Simulation summary

compound & symmetry & case & theory & result & experimental value \\
\hline
Li$_{2}$Nb$_{2}$SeTe$_{3}$ & P3m1, No. 156 & under an applied pressure of 4 GPa & CHGNet 0.3.0 (machine-learned potential) & average volume per atom 20.1 Å3/atom & - \\
ordered AlP$_{0.2}$Sb$_{0.8}$ & R3m, No. 160 & (0001) biaxial strain, ε = +1% & PET-MAD-S 1.6+D3(BJ) (machine-learned potential) & average volume per atom 27.6 Å3/atom & - \\
HfS2Br2 & C2/m & - & HSE06+D3 & shortest S–neighbor distance in the first coordination shell 2.046 Å; distance from sulfur to the furthest atom in its first coordination sphere 2.046 Å & - \\
anticotunnite Mg$_{2}$Si & - & under an applied pressure of 4 GPa & DFT-r2SCAN & average volume per atom 18.3 Å3/atom & Mg2Si (Fm-3m) at ambient pressure: volume 21.22 Å³/atom (diffraction) \\